First-principles data

When SnTe (Fm-3m) is measured, the bulk modulus is 37.8 GPa (isotropic average of measured elastic constants). According to DFT-r2SCAN, SnTe (P213) has a bulk modulus B_0 of 17 GPa.
At the Ziman's formula (on r²SCAN's electron-phonon coupling, with PBEsol's spin-orbit correction) level, HfZrN2 (#166) (spin-orbit: if heavy) shows a (1/ρ)(dρ/dT) of the phonon-limited resistivity at 300 K in r2SCAN with any SOC correction of 0.409 % per K.
As measured, Si (Fd-3m) has a shear modulus of 65.97 GPa (298 K, quasi-isotropic). As measured, Si (diamond cubic, Fd-3m) has a Young's modulus of 179 GPa (298 K). According to DFT-r2SCAN, open-framework Si (Si24) (Cmcm) has a G-modulus of 52 GPa and a Young's modulus of elasticity of 130 GPa.
At the G0W0@r²SCAN level, La2TiVO6 (#14) (start: r²SCAN) shows a G0W0 quasiparticle band gap (r2SCAN starting point) of 1.17 eV, a minimum spin-conserving direct band gap (r2SCAN+G0W0) of 1.25 eV, a spin splitting of the conduction band edge (r2SCAN+G0W0) of 0.00 eV and a valence band edge spin splitting (G0W0 on r2SCAN) of 0.00 eV.
According to r²SCAN, intrinsic part, bands filled at 300 K, Y2Hf2N3 (C2/m) has a σ_SH (r2SCAN, spin ∥ spin current) of 359 ħ/e S/cm and a r2SCAN SHC of -427 ħ/e S/cm.
At the DFT-r2SCAN level, Mg2PdSb (Fm-3m) shows a net magnetization of 0.00 Bohr magnetons per atom.
In the lab, LuGa3 (Pm-3m) shows a resistivity of 11.2 μΩ cm (AuCu3 type, single crystal, 300 K, four-probe dc). At the DFT-r2SCAN level, LuGa3 (#221) shows a ρ(300 K) of 12.6 μΩ-cm.
At the rev-vdW-DF2 level, NbGaSi (#63) shows a volume per atom of 15.5 Å3/atom.
At the r²SCAN+rVV10 level, CaCo2O4 (Pnma) shows a bulk modulus B_0 of 224 GPa.
According to r²SCAN+U, CeTiO4 (#141) has a G-modulus of 50 GPa and a Young's modulus of elasticity of 137 GPa.
According to TASK, BeTe (#216) has a theoretical difference between the minimum direct gap and the fundamental gap with the TASK functional of 1.61 eV.
At the DFT-HSE06 level, TlIn(PO4)(OH) (#33) shows an E_f of -1.76 eV atom⁻¹.